Computed values

Within EAM (force field), Fe2Pt3Ni3 (Pmmm) (remark: without LO-TO splitting) is found to have a maximum zone-center phonon frequency (no LO-TO splitting) of 265 cm⁻¹.
Nb1 Si4 Ti3 (No. 47) was studied in PBEsol, where its average volume per atom equals 14.5 A^3/atom.
Within HSE06, Al5 Ga1 P6 (No. 157) (+1.6% biaxial strain in the (0001) plane) is found to have a computed minimum direct band gap of 2.641 eV.
Within LDA, As1 I1 Pb1 Sr1 (No. 25) (at 0.5 GPa) is found to have an average volume per atom of 41.8 A^3/atom.
Within r2SCAN, In2GaAlO6 (R3) is found to have a computed band-gap energy of 2.78 eV.
Ge1 Mg4 O8 Si1 (No. 82) was studied in SevenNet-0 (machine-learned potential), where its frequency of the lowest Γ-point optical mode (negative values denote imaginary frequencies) equals 115.1 cm⁻¹.
Within PBE+U, Fe2 Mn3 O18 V4 (No. 2) is found to have a highest spin moment of any atom of 4.200 μ_B.
Within PET-OMat-S+D3(BJ) (machine-learned potential), Hf1 S6 Sn1 Zr1 (No. 156) (+0.75% biaxial strain in the (0001) plane) is found to have an average volume per atom of 22.2 A^3/atom.
Within PBEsol, Al2S3 (R-3c) (-1.5% biaxial strain in the (0001) plane) is found to have an average volume per atom of 16.8 A^3/atom.
Within rev-vdW-DF2, TiSeTe (P-6m2) (+3% biaxial strain in the (0001) plane, other dimensions held) is found to have a mean density of states in a window of roughly ±0.2 eV centred on EF of 0.591 states/eV per atom, an energy difference ΔE with respect to the unstrained lattice of 13.88 meV atom⁻¹ and an average in-plane normal stress (+ tensile, − compressive) of 3.090 GPa.
willemite-II trisilicon tetranitride (No. 220) was studied in PET-OMat-S (machine-learned potential), where its average volume per atom equals 9.8 A^3/atom. In the lab, Si3N4 (P63/m) shows a volume of 10.39 Å³/atom (200 K, diffraction).
Within PBE, Ru1 Si2 (No. 225) (on the lattice of NiSi2) is found to have a frequency of the lowest Γ-point optical mode (negative values denote imaginary frequencies) of 338.6 cm⁻¹.